Simulation summary

We ran MACE-MPA-0 (machine-learned potential) on cubic RuRhGaGe (No. 216) (remark: without LO-TO splitting) and found that its highest Γ-point phonon frequency is 185 cm⁻¹.
When tetragonal Pb2Fe2OS2F2 (No. 139) ((001) in-plane biaxial strain of -1%) is calculated with DFT-r2SCAN (remark: doubtful: the run may have ended in a false, metastable or unconverged electronic or spin state; without LO-TO splitting), the highest Γ-point phonon frequency is 561 cm⁻¹.
When tetragonal ordered W0.5Mo0.5Si2 (No. 129) is calculated with DFT-PBEsol (remark: without LO-TO splitting), the highest Γ-point phonon frequency is 440 cm⁻¹.
We ran GFN1-xTB (tight binding) on tetragonal GeSi11 (No. 115) (remark: without LO-TO splitting) and found that its highest Γ-point phonon frequency is 440 cm⁻¹.
We ran DFT-PBEsol on hexagonal Nb2AuC (No. 194) (remark: without LO-TO splitting) and found that its highest Γ-point phonon frequency is 661 cm⁻¹.
When orthorhombic Ta2ZnAl (No. 38) ((001) in-plane biaxial strain of +3%) is calculated with DFT-r2SCAN (remark: without LO-TO splitting), the highest Γ-point phonon frequency is 360 cm⁻¹.
We ran DFT-PBEsol on Si3C2 (Cm) (remark: without LO-TO splitting) and found that its highest Γ-point phonon frequency is 979 cm⁻¹.
When Ca6Mg2N (Fm-3m) is calculated with DFT-r2SCAN (remark: without LO-TO splitting), the highest Γ-point phonon frequency is 336 cm⁻¹.
We ran DFT-r2SCAN on tetragonal Cu2TlAlS4 (No. 121) (remark: without LO-TO splitting) and found that its highest Γ-point phonon frequency is 453 cm⁻¹.
When rhombohedral Al5N2P3 (No. 160) is calculated with DFT-PBEsol (remark: without LO-TO splitting), the highest Γ-point phonon frequency is 698 cm⁻¹.
When Hf2Zr2As (P-3m1) is calculated with DFT-r2SCAN (remark: without LO-TO splitting), the highest Γ-point phonon frequency is 249 cm⁻¹.
We ran DFT-r2SCAN on orthorhombic Na2CdSiS2Se2 (No. 42) (remark: without LO-TO splitting) and found that its highest Γ-point phonon frequency is 490 cm⁻¹.
We ran DFT-HSE06 on orthorhombic TaSi2 (tantalum disilicide) (No. 70) (+6.75% shear deformation between [100] and [001]) (remark: without LO-TO splitting) and found that its highest Γ-point phonon frequency is 469 cm⁻¹.
When orthorhombic Ta4ZrNbW2Co4 (No. 38) ((001) in-plane biaxial strain of -0.75%) is calculated with DFT-r2SCAN (remark: without LO-TO splitting), the highest Γ-point phonon frequency is 339 cm⁻¹.
When rhombohedral InTaF6 (No. 166) is calculated with DFT-PBEsol (remark: without LO-TO splitting), the highest Γ-point phonon frequency is 672 cm⁻¹.
When cubic TaNi5 (No. 216) (+2.4% uniaxial strain parallel to [111]) is calculated with DFT-HSE06 (remark: without LO-TO splitting), the highest Γ-point phonon frequency is 453 cm⁻¹.
When rhombohedral TiTa4 (No. 166) ((0001) in-plane biaxial strain of -3.6%) is calculated with EAM (force field) (remark: without LO-TO splitting), the highest Γ-point phonon frequency is 257 cm⁻¹.
We ran DFT-r2SCAN on SrPtO3 (Cmcm) (remark: without LO-TO splitting) and found that its highest Γ-point phonon frequency is 635 cm⁻¹.
When trigonal ZnHfN2 (No. 156) is calculated with DFT-HSE06 (remark: without LO-TO splitting), the highest Γ-point phonon frequency is 712 cm⁻¹.
We ran DFT-PBEsol on tetragonal Sc2NiGa (No. 123) (remark: without LO-TO splitting) and found that its highest Γ-point phonon frequency is 264 cm⁻¹.
We ran DFT-PBEsol on rock-salt SrO (Fm-3m) (+0.5% uniaxial strain along [110]) (remark: without LO-TO splitting) and found that its highest Γ-point phonon frequency is 207 cm⁻¹. In experiments on unstrained SrO (Fm-3m), the highest zone-centre phonon is 227 cm⁻¹ (infrared dielectric response).
When orthorhombic Ti5Mo3 (No. 25) is calculated with DFT-PBEsol (remark: without LO-TO splitting), the highest Γ-point phonon frequency is 267 cm⁻¹.
We ran DFT-r2SCAN on rhombohedral GaAl3BP5 (No. 160) ((0001) in-plane biaxial strain of +2%, no out-of-plane cell relaxation) (remark: without LO-TO splitting) and found that its highest Γ-point phonon frequency is 716 cm⁻¹.
When trigonal BaCu2GeS4 (No. 152) is calculated with DFT-PBEsol (remark: without LO-TO splitting), the highest Γ-point phonon frequency is 384 cm⁻¹.
We ran HISS on tetragonal TiIr5P (No. 123) (remark: without LO-TO splitting) and found that its highest Γ-point phonon frequency is 388 cm⁻¹.
When tetragonal Mo3GeSi2 (No. 123) is calculated with DFT-PBEsol (remark: without LO-TO splitting), the highest Γ-point phonon frequency is 284 cm⁻¹.
We ran DFT-PBEsol on fluorite-type LuH2 (Fm-3m) (+4.5% shear strain between [001] and [110]) (remark: without LO-TO splitting) and found that its highest Γ-point phonon frequency is 1217 cm⁻¹. When unstrained LuH2 (Fm-3m) is measured, the highest zone-centre phonon is 1200 cm⁻¹ (powder, Raman spectroscopy).
We ran DFT-r2SCAN on tetragonal Y3Fe2Cd (No. 123) (remark: doubtful: it relaxed to a cell whose proportions differ from the given one's by over 8%; without LO-TO splitting) and found that its highest Γ-point phonon frequency is 184 cm⁻¹.
When orthorhombic ZrSnO4 (No. 65) (at 4 GPa) is calculated with DFT-r2SCAN (remark: without LO-TO splitting), the highest Γ-point phonon frequency is 787 cm⁻¹.
When rhombohedral PdCo2Sn4 (No. 166) is calculated with DFT-PBEsol (remark: without LO-TO splitting), the highest Γ-point phonon frequency is 216 cm⁻¹.
When BiCuSeTe (R-3m) is calculated with MACE-MPA-0 (machine-learned potential) (remark: without LO-TO splitting), the highest Γ-point phonon frequency is 169 cm⁻¹.
We ran rVV10 on rhombohedral GaTe (gallium monotelluride) (No. 166) (-1.5% uniaxial strain parallel to [11-20]) (remark: without LO-TO splitting) and found that its highest Γ-point phonon frequency is 268 cm⁻¹. As measured, unstrained GaTe (C2/m) has a highest zone-centre phonon of 284 cm⁻¹ (Raman scattering).